Computed values

Calculations on Sc2Co3Ga [#166] (at 2.5 GPa) with r2SCAN yield a density of states within about 0.2 eV of the Fermi level of 1.112 states/eV per atom.
With HSE06, we obtain for PtCd5 [#65] a density of states within about 0.2 eV of the Fermi level of 0.246 states/eV per atom.
Calculations on TiCu2Sn [#139] (on the lattice of TiPd2Sn) with r2SCAN yield a density of states within about 0.2 eV of the Fermi level of 0.736 states/eV per atom, a mean Fermi velocity of 3.386 10⁵ m/s, a Drude plasma energy (mean over directions) of 4.173 eV, a Drude plasma energy (in the basal plane) of 4.187 eV, a Drude plasma energy (along c) of 4.143 eV and a resistivity times mean free path, ρλ (mean over directions) of 11.99 10⁻¹⁶ Ω m².
Calculations on Fe7Pt [#229] with HSE06 yield a density of states within about 0.2 eV of the Fermi level of 0.512 states/eV per atom, a spin polarisation near the Fermi level of -56.47 % and a largest spin moment on one atom of 3.144 μB.
With LDA, we obtain for TaAu3 [#123] a density of states within about 0.2 eV of the Fermi level of 0.543 states/eV per atom and a mean Fermi velocity of 6.521 10⁵ m/s.
Calculations on Sc2SeTe [P63/mmc] with HSE06 yield a density of states within about 0.2 eV of the Fermi level of 0.296 states/eV per atom.
Measurements on unstrained Ni3Al (cubic Cu3Au type (L1_2), Pm-3m) find an ordered moment of 0.075 μB (for Ni, magnetisation). With MS0, we obtain for γ′-Ni3Al [Pm-3m] (+0.8% biaxial strain in the (001) plane) a density of states within about 0.2 eV of the Fermi level of 0.378 states/eV per atom, a mean Fermi velocity of 3.563 10⁵ m/s, a spin polarisation near the Fermi level of -48.86 %, a largest spin moment on one atom of 0.395 μB, an energy relative to the unstrained cell of 1.249 meV/atom and a mean in-plane stress, positive in tension of 2.576 GPa.
With rVV10, we obtain for Zr2NbCo2 [#71] a density of states within about 0.2 eV of the Fermi level of 0.944 states/eV per atom.
Calculations on TaRu2Al3 [#99] with LDA yield a density of states within about 0.2 eV of the Fermi level of 0.365 states/eV per atom.
Calculations on Mg2NiAg [#225] with PBEsol yield a density of states within about 0.2 eV of the Fermi level of 0.429 states/eV per atom, a mean Fermi velocity of 7.931 10⁵ m/s, a shear modulus (Hill average) of 31.83 GPa, a Young's modulus (Hill average) of 84.77 GPa, an elastic constant C11 of 99.74 GPa and an elastic constant C12 of 75.83 GPa.
With r2SCAN, we obtain for Sc2AsS [P63/mmc] a density of states within about 0.2 eV of the Fermi level of 0.453 states/eV per atom.
With HSE06, we obtain for CaLa2Ir [#160] (at 6 GPa) a density of states within about 0.2 eV of the Fermi level of 1.014 states/eV per atom and a mean Fermi velocity of 3.151 10⁵ m/s.
With AM05, we obtain for HfOsCoGa [#216] (on the lattice of HfFeCoGa) a density of states within about 0.2 eV of the Fermi level of 0.209 states/eV per atom, a mean Fermi velocity of 2.623 10⁵ m/s and a largest spin moment on one atom of 0.000 μB.
Calculations on TaVC [#8] with SCAN+rVV10 yield a density of states within about 0.2 eV of the Fermi level of 0.418 states/eV per atom.
With HSE06, we obtain for Ti3Co [#194] a density of states within about 0.2 eV of the Fermi level of 0.875 states/eV per atom.
With SCAN, we obtain for AlB2-type VB2 [P6/mmm] a density of states within about 0.2 eV of the Fermi level of 0.381 states/eV per atom and a mean Fermi velocity of 5.083 10⁵ m/s.
As measured, unstrained Mn2As (P4/nmm) has an ordered moment of 3.7 μB (for Mn, site I, neutron diffraction). With r2SCAN, we obtain for Mn2As [#129] (+3% uniaxial strain along [100], other dimensions held) a density of states within about 0.2 eV of the Fermi level of 0.538 states/eV per atom, a spin polarisation near the Fermi level of -18.74 % and a largest spin moment on one atom of 4.063 μB.
Calculations on Ba2Zn2SiSn [#187] with mBEEF yield a density of states within about 0.2 eV of the Fermi level of 0.251 states/eV per atom.
Calculations on Ti4ZnAlN2 [P-6m2] with TM yield a density of states within about 0.2 eV of the Fermi level of 0.415 states/eV per atom.
Calculations on Fe2Ni [#227] with PBEsol+SOC yield a density of states within about 0.2 eV of the Fermi level of 0.875 states/eV per atom, a largest spin moment on one atom of 1.988 μB and a largest orbital moment on one atom, in size of 0.047 μB.
Calculations on Nd3SrN [Pm-3m] with r2SCAN (remark: doubtful: the run may have ended in a false, metastable or unconverged electronic or spin state) yield a density of states within about 0.2 eV of the Fermi level of 3.879 states/eV per atom, a spin polarisation near the Fermi level of 86.67 % and a largest spin moment on one atom of 3.206 μB.
Calculations on ordered Mg0.5Zn0.5La2 [#123] with BEEF-vdW yield a density of states within about 0.2 eV of the Fermi level of 1.501 states/eV per atom.
With vdW-DF3-opt2, we obtain for Pd5SnGe [#123] a density of states within about 0.2 eV of the Fermi level of 0.173 states/eV per atom.
Calculations on PtAg3Zn4 [#123] with PBEsol yield a density of states within about 0.2 eV of the Fermi level of 0.270 states/eV per atom.
Calculations on HfW2VC4 [#123] (on the lattice of HfTa2VC4) with r²SCAN+SOC yield a density of states within about 0.2 eV of the Fermi level of 0.470 states/eV per atom.
With OFR2, we obtain for YZrSb [#129] a density of states within about 0.2 eV of the Fermi level of 0.886 states/eV per atom.
Calculations on VSi2 [#70] (-1.5% biaxial strain in the (100) plane, other dimensions held) with LDA yield a density of states within about 0.2 eV of the Fermi level of 0.491 states/eV per atom.
Calculations on Ru5Al3 [#187] with r2SCAN yield a density of states within about 0.2 eV of the Fermi level of 0.662 states/eV per atom.
With MVS, we obtain for η-AuSn4 [#68] (+1.6% uniaxial strain along [100], other dimensions held) a density of states within about 0.2 eV of the Fermi level of 0.380 states/eV per atom.
Calculations on BaLaAg2Sb2 [P-3m1] with rSCAN yield a density of states within about 0.2 eV of the Fermi level of 0.523 states/eV per atom.
Calculations on Ti3Zn2Cd [#65] (on the lattice of Ti3Zn2Ga) with r²SCAN+D3(BJ) yield a density of states within about 0.2 eV of the Fermi level of 0.510 states/eV per atom, a spin polarisation near the Fermi level of 7.01 % and a largest spin moment on one atom of 0.760 μB.
With optB88-vdW, we obtain for TiTa2Mo [#225] a density of states within about 0.2 eV of the Fermi level of 1.506 states/eV per atom and a mean Fermi velocity of 4.434 10⁵ m/s.